Crystal, Space group, Theory, Result, experiment
GaAlAs2, No. 160, r²SCAN, calculated smallest valence-to-conduction band separation at the same k-point 1.48 eV, -
Ba3AsI3, R3c, r2SCAN+rVV10, calculated smallest valence-to-conduction band separation at the same k-point 1.89 eV, -
Hg2AsI, No. 51, PBE+D3, calculated smallest valence-to-conduction band separation at the same k-point 0.28 eV, -
RbCdCl3, No. 62, HSE06, calculated smallest valence-to-conduction band separation at the same k-point 5.24 eV, -
Rh2F13, No. 2, r²SCAN, calculated smallest valence-to-conduction band separation at the same k-point 1.39 eV, -
Mg3BeSe4, No. 215, HSE06, calculated smallest valence-to-conduction band separation at the same k-point 3.67 eV; calculated density 3.47 g cm⁻³; formation energy with respect to competing phases 52 meV per atom, -
RbAgSe2, No. 127, HSEsol, calculated smallest valence-to-conduction band separation at the same k-point 1.70 eV; calculated density 4.99 g cm⁻³; formation energy with respect to competing phases 134 meV per atom, -
AgSrLuTe3, No. 63, HSE06, calculated smallest valence-to-conduction band separation at the same k-point 1.68 eV, -
KSrAs, No. 129, HSE06, calculated smallest valence-to-conduction band separation at the same k-point 1.68 eV, -
C2H8B6O9, No. 152, r2SCAN+rVV10, calculated smallest valence-to-conduction band separation at the same k-point 6.41 eV, -
BiGaTeO6, No. 149, HSE06, calculated smallest valence-to-conduction band separation at the same k-point 3.83 eV; calculated density 7.23 g cm⁻³; formation energy with respect to competing phases -34 meV per atom, "band gap 3.49 eV (298 K, UV-vis diffuse reflectance)"
NaAlS2, No. 122, HSEsol, calculated smallest valence-to-conduction band separation at the same k-point 4.72 eV; calculated density 2.14 g cm⁻³, -